{"compound": "cubic perovskite MnRbCl3", "method": "DFT-LDA", "calculated widest gap near the Fermi level [eV]": 1.934, "calculated gap between filled and empty levels [eV]": 1.934}
{"compound": "WSSe", "space_group": "P-6m2", "system": "N incorporated on the S sublattice (N_S), substituted fraction x = 1/8", "method": "GFN1-xTB (tight binding)", "calculated widest gap near the Fermi level [eV]": 0.492, "calculated gap between filled and empty levels [eV]": 0.000, "observed": "WSSe (P3m1): optical gap = 1.9 eV (film, 1 layer, 0 K, photoluminescence)"}
{"compound": "RbAuF6", "space_group": "R-3", "system": "neutral F interstitial, 24-atom cell", "method": "r2SCAN meta-GGA", "calculated widest gap near the Fermi level [eV]": 2.057, "calculated gap between filled and empty levels [eV]": 2.057}
{"compound": "TiCs2Br5I", "space_group": "I4mm", "method": "evGW@r²SCAN", "calculated widest gap near the Fermi level [eV]": 4.510, "calculated gap between filled and empty levels [eV]": 4.510}
{"compound": "Ge2SnF8", "space_group": "C2/m", "method": "HSE06 hybrid DFT", "calculated widest gap near the Fermi level [eV]": 4.676, "calculated gap between filled and empty levels [eV]": 4.676}
{"compound": "magnesium titanium tantalum oxide (MgTiTa2O8)", "space_group": "C2", "system": "neutral O vacancy (V_O) (next to 1 Ta and 1 Ti), periodic cell with 24 atoms", "method": "DD-r²SCANH", "calculated widest gap near the Fermi level [eV]": 2.941, "calculated gap between filled and empty levels [eV]": 1.771}
{"compound": "potassium copper bismuth chloride (KCu2BiCl6)", "space_group": "P-1", "system": "neutral Cl vacancy (V_Cl), periodic cell with 30 atoms", "method": "HSE06 hybrid DFT", "calculated widest gap near the Fermi level [eV]": 1.900, "calculated gap between filled and empty levels [eV]": 1.900, "net spin moment of the cell [μB]": 1, "largest spin moment on one atom [μB]": 0.407}
{"compound": "beta-PbO2", "system": "Lu incorporated on the Pb sublattice (Lu_Pb), 25% Lu substitution", "method": "HSE06 hybrid DFT", "calculated widest gap near the Fermi level [eV]": 0.535, "calculated gap between filled and empty levels [eV]": 0.000, "net spin moment of the cell [μB]": 1, "largest spin moment on one atom [μB]": 0.295, "observed": "undoped PbO2 (β, P42/mnm): optical gap = 1.7 eV"}
{"compound": "alpha-UOF4", "system": "H incorporated on the F sublattice (H_F) (site 3 of 3), substituted fraction x = 1/24", "method": "HSEsol", "calculated widest gap near the Fermi level [eV]": 3.112, "calculated gap between filled and empty levels [eV]": 3.112}
{"compound": "tetragonal InAgS2", "system": "O incorporated on the S sublattice (O_S), substituted fraction x = 1/16", "method": "RS-DDH", "calculated widest gap near the Fermi level [eV]": 1.460, "calculated gap between filled and empty levels [eV]": 1.460, "observed": "undoped InAgS2 (chalcopyrite, I-42d): band gap = 1.9 eV"}
{"compound": "PbBrI", "space_group": "Pnma", "system": "Sb incorporated on the Pb sublattice (Sb_Pb), substituted fraction x = 1/8", "method": "PBE0-1/3", "remark": "doubtful", "calculated widest gap near the Fermi level [eV]": 2.795}
{"compound": "H2Ti6O13", "space_group": "C2/m", "system": "neutral O vacancy (V_O) (site 4 of 7), periodic cell with 42 atoms", "method": "SOGGA11-X", "remark": "doubtful", "calculated widest gap near the Fermi level [eV]": 3.397}
{"compound": "beryllium mercury sulfide (BeHgS2)", "space_group": "R3m", "method": "HSE06 hybrid DFT", "calculated widest gap near the Fermi level [eV]": 1.796, "calculated gap between filled and empty levels [eV]": 1.796}
{"compound": "AlGaMgSe2Te2", "space_group": "P1", "system": "S incorporated on the Se sublattice (S_Se) (site 2 of 2), 25% S substitution", "method": "evGW0@r²SCAN", "calculated widest gap near the Fermi level [eV]": 3.252, "calculated gap between filled and empty levels [eV]": 3.252}
{"compound": "Li7TaO6", "space_group": "R3", "system": "Zn substituting for Li (site 2 of 3), 1 in 14", "method": "HSE06 hybrid DFT", "calculated widest gap near the Fermi level [eV]": 3.578, "calculated gap between filled and empty levels [eV]": 1.384, "net spin moment of the cell [μB]": 1, "largest spin moment on one atom [μB]": 0.111}
{"compound": "WAlO4", "space_group": "C2/m", "system": "Nb substituting for Al, 1 in 8", "method": "r²SCAN+D3(BJ)-ATM", "remark": "doubtful: the cells may differ in a second way, such as a distortion that only some of them made, so their differences needn't come from the stated change", "calculated widest gap near the Fermi level [eV]": 1.240, "calculated gap between filled and empty levels [eV]": 0.000}
{"compound": "Al3In2As3Sb2", "space_group": "Imm2", "system": "neutral Sb antisite on the Al site (Sb_Al) (site 3 of 3), periodic cell with 50 atoms", "method": "r2SCAN meta-GGA", "calculated widest gap near the Fermi level [eV]": 0.394, "calculated gap between filled and empty levels [eV]": 0.394}
{"compound": "Ca2CdSbBi", "space_group": "Cmc21", "method": "HSE06 hybrid DFT", "calculated widest gap near the Fermi level [eV]": 0.637, "calculated gap between filled and empty levels [eV]": 0.637}
{"compound": "KH4F5", "space_group": "I41/a", "system": "Na substituting for K, 1 in 4", "method": "HSE06 hybrid DFT", "calculated widest gap near the Fermi level [eV]": 9.788, "calculated gap between filled and empty levels [eV]": 9.788}
{"compound": "barium zirconium oxide (BaZrO3)", "space_group": "I4/mcm", "system": "Ti incorporated on the Ba sublattice (Ti_Ba), substituted fraction x = 1/6", "method": "HSE06 hybrid DFT", "calculated widest gap near the Fermi level [eV]": 2.727, "calculated gap between filled and empty levels [eV]": 1.720, "net spin moment of the cell [μB]": 2, "largest spin moment on one atom [μB]": 1.395, "observed": "undoped BaZrO3 (Pm-3m): band gap = 5.02 eV (powder, diffuse reflectance)"}
{"compound": "magnesium cobalt oxide (MgCoO3)", "space_group": "R-3", "method": "vdW-DF-C09", "calculated widest gap near the Fermi level [eV]": 0.743, "calculated gap between filled and empty levels [eV]": 0.000}
{"compound": "gallium aluminum nitride (GaAl7N8)", "space_group": "Amm2", "system": "neutral Ga antisite on the Al site (Ga_Al) (site 5 of 5), periodic cell with 64 atoms", "method": "HSE12s", "calculated widest gap near the Fermi level [eV]": 4.451, "calculated gap between filled and empty levels [eV]": 4.451}
{"compound": "B3P2Sb", "space_group": "P3m1", "system": "neutral B antisite on the P site (B_P) (site 4 of 4), periodic cell with 48 atoms", "method": "HISS", "remark": "doubtful: the moment doesn't fit the electron count, so bands are partly filled on this k-mesh", "calculated widest gap near the Fermi level [eV]": 0.881, "calculated gap between filled and empty levels [eV]": 0.000, "net spin moment of the cell [μB]": 1, "largest spin moment on one atom [μB]": 0.230}
{"compound": "chalcopyrite CdSnP2", "space_group": "I-42d", "system": "Co substituting for Sn, 1 in 8", "method": "HSE06 hybrid DFT", "calculated widest gap near the Fermi level [eV]": 0.585, "calculated gap between filled and empty levels [eV]": 0.000, "net spin moment of the cell [μB]": 1, "largest spin moment on one atom [μB]": 1.690, "observed": "undoped CdSnP2 (chalcopyrite, I-42d): band gap = 1.17 eV"}